Simulation summary

compound	space group	case	theory	remark	result	measured
sodium lithium vanadium oxide Na₃Li₂VO₄	#31	-	PBE+U	-	volume 12.4 Å³ per atom	-
lithium tin molybdenum oxide Li₂SnMoO₆	#148	-	PBEsol+U	-	lowest zone-center optical phonon frequency (negative if imaginary) 157.1 cm^-1	-
W3GaN	Pm-3m	-1.2% uniaxial strain along [001]	DFT (PBEsol)	-	volume 13.5 Å³ per atom	-
In₄Ga₄SSe₇	#156	-	DFT-LDA	-	volume 25.2 Å³ per atom	-
W₂Re₂Se₇Te	#6	-	r2SCAN+D3(BJ)	-	average distance from the Re site to its 6 nearest neighbors 2.550 Å	-
ordered HgS₀.₅Te₀.₅	#186	-	DFT (PBEsol)	without LO-TO splitting	top zone-centre optical mode 253 cm^-1	-
ordered Sn₀.₅Ge₀.₅	#119	-	DFT (PBE)	-	density of states within about 0.2 eV of the Fermi energy 0.453 states/eV per atom; ⟨vF⟩ 12.11 10⁵ m/s	-
strontium zirconium niobium oxide Sr₂ZrNbO₆	#123	-	MACE-MPA-0 (machine-learned potential)	-	bulk modulus K 159 GPa	-
LiSbF₆	#148	-	DFT (PBEsol)	-	theoretical density 3.815 g cm⁻³; average nearest-neighbor distance ⟨dNN⟩ 1.921 Å; lattice parameter a 5.177 Å; c lattice constant 13.65 Å; average distance from the Sb site to its 6 nearest neighbors 1.906 Å	a = 5.18, c = 13.6 Å (single crystal, single-crystal XRD)
fcc Au	-	-	DFT (PBE)	-	density of states within about 0.2 eV of the Fermi energy 0.294 states/eV per atom; ⟨vF⟩ 13.13 10⁵ m/s; Hill shear modulus 20.81 GPa; VRH Young's modulus 59.62 GPa; single-crystal elastic constant C11 163.3 GPa; single-crystal elastic constant C12 138.8 GPa	shear modulus 27.5 GPa, Young's modulus 82.7 GPa (wrought), C11 192.9 GPa (fcc, single crystal, 298 K, adiabatic), C12 157 GPa (fcc, single crystal, 298 K)
Mg₆Zn₂CN	#123	-	DFT (PBE)	without LO-TO splitting	top zone-centre optical mode 584 cm^-1	-
HfZrTi₂Ir₄Si₄	#6	sheared by +3% between the [100] and [010] axes	PET-MAD-S 1.6 (machine-learned potential)	-	energy relative to the unstrained structure 3.953 meV atom⁻¹; shear component of the stress tensor 2.836 GPa	-
ScNbN₂Cl₂	#187	-	DFT (PBEsol)	-	density of states within about 0.2 eV of the Fermi energy 0.731 states/eV per atom	-
ordered AlP₀.₄As₀.₆	#160	-	PET-MAD-S 1.6 (machine-learned potential)	-	bulk modulus K 72 GPa	-
calcium zirconium titanium oxide Ca₂ZrTiO₆	#123	constrained to the Pb₂ZrTiO₆ lattice	r2SCAN+rVV10	-	bulk modulus K 151 GPa	-
CrSBr	#59	-	LDA (VWN)	-	maximum atom-resolved spin moment 2.809 μ_B	ordered moment 3.09 μB (for Cr, at 1.8 K, by neutron diffraction, on a powder)